Simulation summary

compound  symmetry  case  observed  functional  remark  result
trigonal Al3In3P4As2  No. 156  -  -  MVS  -  computed band gap 1.72 eV
filled beta-cristobalite-type TaCsN2  No. 227  -  -  optB88-vdW  doubtful  hole mass (harmonic mean over directions) 0.454 m_e
C4H5N3O2  P1  at 4 GPa  -  r2SCAN+D3(BJ)  -  hole mass (harmonic mean over directions) 1.518 m_e
orthorhombic Cu7Ti2  No. 69  -  -  DFT (PBEsol)  -  density 7.997 g/cm³; mean distance to the nearest neighbour 2.396 Å; lattice constant a 4.553 Å; lattice constant b 8.198 Å; lattice constant c 12.03 Å; mean distance from the Cu site to its first shell of neighbours 2.594 Å
cubic TlRhRuTi  No. 216  keeping the TiRuRhAl lattice  -  DFT (PBEsol)  -  density of states within about 0.2 eV of the Fermi level 0.153 states/eV per atom; mean Fermi velocity 3.882 10⁵ m/s; shear modulus (Hill average) 113.6 GPa; Young's modulus (Hill average) 309.3 GPa; elastic constant C11 471.3 GPa; elastic constant C12 320.3 GPa
rhombohedral SnInAu2  No. 166  -  -  RPA@r2SCAN  doubtful: it includes the strain energy of another functional's geometry  formation energy -0.11 eV/atom
tetragonal SbPS  No. 129  -  -  HSE06+D3(BJ)  -  computed band gap 0.00 eV
orthorhombic Cu12Al3Ti  No. 42  -0.5% [100] uniaxial strain  -  PET-OMAD-S (machine-learned potential)  -  volume 12.0 Å³/atom
tetragonal In3Pt12Fe  No. 123  -  -  r2SCAN meta-GGA  -  formation energy -0.40 eV/atom
tetragonal VZr8  No. 139  -1.5% equibiaxial strain in (001)  -  PET-OMat-S (machine-learned potential)  -  energy relative to the unstrained cell 1.376 meV/atom; mean in-plane stress, positive in tension -0.507 GPa
tetragonal PdTa2  No. 140  -  -  PET-OMat-S (machine-learned potential)  -  elastic constant C44 70.45 GPa; Poisson's ratio (Hill average) 0.350; longitudinal speed of sound in a polycrystal 4.461 km/s; transverse speed of sound in a polycrystal 2.145 km/s; elastic Debye temperature 276.4 K
SrGeCl6  Fm-3m  -  -  SevenNet-0 (machine-learned potential)  -  formation energy -1.41 eV/atom
triclinic SnAg2SrS3Se  No. 1  -  -  GW (G₀W₀@r2SCAN)  -  computed band gap 1.10 eV
SnTiF6  Fm-3m  -  -  SevenNet-0 (machine-learned potential)  -  shear modulus (Hill average) 10.93 GPa; Young's modulus (Hill average) 30.27 GPa; elastic constant C11 99.92 GPa; elastic constant C12 15.56 GPa; elastic constant C44 2.26 GPa; Poisson's ratio (Hill average) 0.385
cubic GaCr  No. 198  -  GaCr (R-3m): volume 13.78 Å³/atom (diffraction)  DFT (PBEsol)  not the ground state; doubtful  volume 13.1 Å³/atom
Mn4FeNi3  Pmmm  +2% uniaxial strain along [010], other dimensions held  -  DFT (PBEsol)  -  net magnetic moment 2.08 μB/atom
tetragonal Ga2TeSe4  No. 87  -  -  r2SCAN meta-GGA  -  volume 26.8 Å³/atom
chalcopyrite zinc silicon diarsenide  -  -2.4% equibiaxial strain in (110)  unstrained ZnSiAs2 (I-42d): band gap 1.7 eV  HSEsol  -  computed band gap 1.41 eV
rhombohedral AlZn2Y4  No. 166  -  -  HSE06 hybrid DFT  -  elastic constant C33 91.99 GPa; elastic constant C44 26.90 GPa; Poisson's ratio (Hill average) 0.275; longitudinal speed of sound in a polycrystal 4.172 km/s; transverse speed of sound in a polycrystal 2.323 km/s; elastic Debye temperature 261.3 K
cubic WPbCu6S8  No. 216  -  -  r2SCAN meta-GGA  -  density 5.287 g/cm³; mean distance to the nearest neighbour 2.293 Å; lattice constant a 10.89 Å; mean distance from the S site to its 4 nearest neighbours 2.335 Å
rhombohedral ScSiSe3  No. 148  +4.5% equibiaxial strain in (0001), other strain components zero  -  vdW-DF-cx  -  computed band gap 1.38 eV
orthorhombic C2N2O  No. 64  -  -  DFT (PBEsol)  -  mean electron effective mass 1.06 m_e
rhombohedral Hg2SnPb2Te5  No. 160  -  -  r2SCAN meta-GGA  -  volume 31.6 Å³/atom
tetragonal Al2LaBaO6  No. 123  -  -  MS-B86bl  doubtful: it includes the strain energy of another functional's geometry  formation energy -2.83 eV/atom